| Formula | Space group | System | Theory | Remark | Result | experimental value |
|---|---|---|---|---|---|---|
| Li11Si6As5Te22 | C2, monoclinic | - | r2SCAN+rVV10 | - | total magnetic moment per atom 0.0 μB per atom | - |
| LaZnSb2 (lanthanum zinc antimonide) | P4/nmm, tetragonal | - | r2SCAN+rVV10, from the Fermi surface | - | average plasma frequency ωp 4.54 eV | - |
| phospham | R3, rhombohedral | - | HSE | - | theoretical Eg 6.9 eV | - |
| CsRuHgAs (cesium ruthenium mercury arsenide) | P4/nmm, tetragonal | - | r²SCAN | - | cell volume per atom 29 Å³ per atom | - |
| BiBr2F | Immm | - | vdW-DF-cx, at 0 K, by one route | - | Psp 0.0 μC/cm2 | - |
| Li2Sc3O5 | C2/m | wavelength: 633, thickness: 200 | GGA-PBEsol | - | minimum plasma energy over polarizations 2.50 eV; width of the transparency window above the lowest plasmon 2.78 eV; reflectance at 633 nm 30 %; LSPR quality factor −ε′/ε″ (λ = 633 nm) 0.00; lightness L* 43; a* 23 | - |
| LaGaTeO6 | P312 | - | HSE | - | theoretical smallest valence-to-conduction band separation at the same k-point 5.29 eV | - |
| RbVMoO6 (rubidium vanadium molybdenum oxide) | P1, triclinic | - | r²SCAN | - | crystal density 4.13 g/cm³; ΔE vs. competing phases 18 meV/atom; energy of cohesion 5.46 eV per atom | - |
| LiAgAu2 intermetallic | P4/mmm, tetragonal | - | r²SCAN | - | total magnetic moment per atom 0.0 μB per atom | - |
| matlockite-type BaBrF | P4/nmm | - | r²SCAN | without LO-TO splitting | top zone-centre optical mode 265 1/cm | - |
| W3Pt | P21/m | - | time-dependent r2SCAN | - | main peak position of the TDDFT energy-loss function 26.5 eV | - |
| B2 ScCd | - | - | r²SCAN | - | crystal density 5.98 g/cm³; ΔE vs. competing phases -66 meV/atom; energy of cohesion 2.87 eV per atom; N(EF) 0.81 per eV per atom | - |
| Sc3SnC | Pm-3m | - | r²SCAN | - | crystal density 4.77 g/cm³; ΔE vs. competing phases -123 meV/atom; energy of cohesion 5.49 eV per atom; N(EF) 0.51 per eV per atom | - |
| CsRbHfO3 (cesium rubidium hafnium oxide) | Cmcm, orthorhombic | - | HSE | - | theoretical Eg 4.9 eV | - |
| Nd3TaO7 | C2221 | - | GGA-PBEsol | 4f levels left out | theoretical smallest valence-to-conduction band separation at the same k-point 3.79 eV | - |
| FeNiPt2 intermetallic | P4/mmm, tetragonal | - | r²SCAN | - | maximum magnetic moment on an individual atom 3.48 μ_B; volume magnetization μ0M 1.11 T; absolute spin polarisation at the Fermi level 52 % | - |
| Li2Be2O3 (lithium beryllium oxide) | C2/m, monoclinic | - | r²SCAN | - | crystal density 2.37 g/cm³; ΔE vs. competing phases 18 meV/atom; energy of cohesion 5.29 eV per atom | - |
| BaCuSi | P213 | - | r²SCAN | - | width of the transparency window above the lowest plasmon 0.00 eV; hyperbolic bandwidth 0.00 eV; C* 4; lightness L* 76; a* -3; b* -2 | - |
| CuSi2P3 | Cc, monoclinic | - | evGW0 from PBE | - | smallest direct gap from eigenvalue self-consistent GW0 0.88 eV | - |
| AlB2-type titanium diboride | - | - | r²SCAN | - | frequency shift per unit pressure of the highest Gamma-point phonon 4.25 cm⁻¹ per GPa; mode Grüneisen parameter of the highest-frequency zone-center phonon 1.23; pressure slope dν/dP of the highest-wavenumber Raman band 4.25 cm⁻¹ per GPa; smallest zone-centre mode Grüneisen parameter γi (ω > 50 cm⁻¹) 0.92; bulk modulus K under hydrostatic loading 258 GPa; maximum zone-center phonon frequency without the nonanalytic correction 890 1/cm | - |
| mercury(II) tellurite | Pnma, orthorhombic | - | an independent-particle absorption spectrum (r2SCAN, shifted to HSE06's gap) | - | birefringence at a wavelength of 589 nm 0.051; refractive index at 589 nm 2.23; theoretical absorption onset relative to the band gap 0.05 eV | - |
| gallium(III) sulfide | Cmc2_1, orthorhombic | - | r2SCAN+rVV10 | - | cell volume per atom 22 Å³ per atom | Ga2S3 (Cc): volume = 21.34 Å³/atom (294 K, diffraction) |
| CsTaS3 (cesium tantalum sulfide) | Cmc2_1, orthorhombic | - | r2SCAN+rVV10 | - | total magnetic moment per atom 0.0 μB per atom | - |
| SrNi2Ge | Cmcm | - | r²SCAN | - | solar-weighted absorptance of a planar surface 46 %; LSPR quality factor −ε′/ε″ (λ = 633 nm) 0.15; reflectance at 633 nm 55 %; luminous transmittance in daylight (10 nm film) 32 %; reflectance difference between polarizations at 633 nm 11 points; principal plasma energy ratio ħω_p,mid/ħω_p,max 0.97 | - |